[r2SCAN] Al5P4Sb (I-4): E_f = -0.6 eV/atom
[HSE06] PtLaCa (Cmcm): lowest zone-center optical phonon frequency (negative if imaginary) = 39.78 cm-1
[HSE06] L12 SnPt3, (111) biaxial strain, ε = +0.5%: atomic volume = 16 Å3/atom; vs observed: unstrained SnPt3 (Pm-3m): volume = 16.00 Å³/atom (diffraction)
[HSE06] PdCaTe (F-43m): E_f = -1.3 eV/atom
[CAM-B3LYP] ordered PbS0.6Se0.4 (R-3m), under uniaxial strain of -3% in the [0001] direction: calculated direct gap Eg,dir = 3.138 eV, elastic strain energy = 4.668 meV atom⁻¹, uniaxial stress (tension positive) = -1.704 GPa
[PBEsol] ordered Ba0.25Sr0.75S (P4/mmm): E_f = -2.2 eV/atom
[rMS-RPBEl] Al3InN3As (Pm): atomic volume = 14 Å3/atom
[PBEsol] aluminum monophosphide (P42/mnm) (remark: doubtful): Gruneisen gamma at room temperature = 0.314
[r2SCAN] NiCuCa2Ge2 (P-4m2): out-of-plane (c-axis) ρλ product = 54.50 10⁻¹⁶ Ω m²
[PBEsol] ordered KCuSe0.5S0.5 (C2/m): bulk modulus = 44 GPa
[LDA] HfLiNO (P-6m2): hole effective mass (harmonic mean over directions) = 1.184 m₀, isotropic shear modulus μ (Hill approximation) = 71.24 GPa, isotropic Young's modulus in the Voigt–Reuss–Hill (VRH) scheme = 189.9 GPa, elastic modulus C11 = 252.3 GPa, elastic modulus C12 = 202.1 GPa
[PBEsol] Pt2Hf (Cmcm): atomic volume = 17 Å3/atom
[SevenNet-0 (machine-learned potential)] MgHf4InC2 (P-6m2): lowest zone-center optical phonon frequency (negative if imaginary) = 27.42 cm-1
[vdW-DF-cx] CaNiCu2 (R3m): E_f = 0.0 eV/atom
[HSE06] MgCa3N (Pm-3m): bulk modulus = 45 GPa
[HSE06] Sn2AlPd9 (P-3m1): E_f = -0.7 eV/atom